Compound	Space group	System	Theory	Remark	Result	expt.
GaP	-	-	PET-OMat-S (machine-learned potential)	-	volume 20.9 A^3/atom	volume 20.24 Å³/atom (diffraction)
MnIr3	Cmcm	-2% biaxial strain in the (001) plane	PBEsol	-	lattice constant a 5.272 Å; b lattice parameter 9.138 Å; length of lattice vector c 4.320 Å; D$_{calc}$ 20.16 g/cm³; nearest-neighbor distance averaged over all atoms 2.610 Å; min. Ir–1NN distance 2.603 Å	-
AlB$_{3}$N$_{4}$	Pmm2	-	SevenNet-0+D3(BJ) (machine-learned potential)	-	volume 10.3 A^3/atom	-
ZrTiN2	P4/mmm	-	r²SCAN	-	N(E) within ~0.2 eV of E$_{F}$ 0.413 states/eV per atom; mean Fermi speed 7.396 10⁵ m/s	-
MgZn$_{3}$Se$_{4}$	Cm	-	PBE	-	D$_{calc}$ 4.549 g/cm³; nearest-neighbor distance averaged over all atoms 2.496 Å; lattice constant a 15.20 Å; b lattice parameter 4.101 Å; length of lattice vector c 7.104 Å; conventional unit cell angle β 117.8 deg	-
In$_{3}$NSb$_{2}$	P3m1	-	r²SCAN	-	volume 28.1 A^3/atom	-
Hg2ZnTe3	P3m1	-	Stillinger-Weber (force field)	-	volume 31.8 A^3/atom	-
AlVTe$_{4}$	-	freestanding sheet	PBE	not the ground state	work function φ 4.87 eV	-
RuNi$_{3}$Si$_{8}$	Cmmm	-0.5% (001) biaxial strain	GFN1-xTB (tight binding)	-	volume 15.2 A^3/atom	-
Si$_{4}$GeSn$_{3}$	P2	uniaxially strained by +1% along [010]	r²SCAN	-	volume 25.6 A^3/atom	-
PtNiSi4	R-3m	-	PBEsol	-	N(E) within ~0.2 eV of E$_{F}$ 0.322 states/eV per atom	-
Ga$_{4}$Se$_{3}$S	P3m1	-	GW (G₀W₀@PBE)	-	theoretical lowest direct bandgap 1.863 eV	-